Simulation summary

Formula; Space group; System; Functional; Remark; Calculated band gap [eV]; measured
trigonal WSiC2; P3m1, no. 156; shear strain of +1.5% between the [1-100] and [0001] directions; PBEsol; -; 0.00; -
Sb2V2P3Cl3; Pmm2; -; r2SCAN; -; 0.00; -
trigonal GeSi2; P3m1, no. 156; -1% [0001] uniaxial strain; GW (G0W0@PBE); -; 0.82; -
trigonal VMo3N4; P-3m1, no. 164; +1% isotropic strain within the (0001) plane; PBEsol; -; 0.00; -
TaSiC2; P63mc; at 3 GPa; PBEsol; -; 0.00; -
cubic CaHF; F-43m, no. 216; at the lattice parameters of CdHF; HSE06@PBE; -; 6.28; -
orthorhombic Fe3Co4Pt; Cmmm, no. 65; -; AM05; -; 0.00; -
monoclinic SnGeSi2O8; P2/m, no. 10; +1.2% isotropic strain within the (001) plane; AM05; -; 1.99; -
trigonal Cs4BiTaCl12; P-3m1, no. 164; -; PBE; doubtful; 1.47; -
CdZn5S6; P3m1; -; PBE+D3(BJ); -; 1.87; -
monoclinic GeSi3O8; C2/m, no. 12; +2% strain along [001], no Poisson relaxation; HSE06@PBE; -; 5.98; -
Sc3In2GaSe6Te3; -; isolated sheet; HSE06; doubtful: the step to a band edge, which was taken from another method's bands, may not hold here; 0.52; -
hexagonal WMoS4; P-6m2, no. 187; +3% isotropic strain within the (0001) plane; LDA; -; 0.39; unstrained WMoS4 (alloy, P63/mmc): band gap 1.4 eV (photoluminescence at ambient conditions)
4H-GeC; P63mc, no. 186; -1% isotropic strain within the (0001) plane; PBEsol; -; 2.02; -
orthorhombic K2PbAs2; Ibam, no. 72; at the lattice parameters of K2GeAs2; PBEsol; -; 0.42; -
monoclinic Os2GaP; P21, no. 4; at the lattice parameters of Fe2GaP; PBEsol; -; 0.25; -
hexagonal HfC; P63mc, no. 186; -; PBEsol; -; 0.72; -
hexagonal MoSSe; P-6m2, no. 187; -0.5% [0001] uniaxial strain; PBE0@PBE; -; 1.82; MoSSe (Janus 1H monolayer, P3m1): optical gap 1.75 eV (monolayer, 77 K, photoluminescence)
monoclinic MgZn2O3; Cm, no. 8; -; LDA; -; 1.54; MgZn2O3 (alloy, P63mc): band gap 3.99 eV (film, optical transmission)
monoclinic Cs3KAg2Sb2; Pm, no. 6; +1.5% isotropic strain within the (001) plane; PBE+D3; -; 1.08; -
InGaAlN3; Cm; Cm order with 71% unlike pairs; HSE06@PBE; -; 2.42; -
YTe2I2; -; sheet; HSE06@PBE; -; 1.67; -
bct Sn; I4/mmm, no. 139; -; SCAN; -; 0.00; Sn (α, Fd-3m): band gap 0.0 eV (0 K)
hexagonal BaAu2; P6/mmm, no. 191; -; PBE+D3(BJ); -; 0.00; -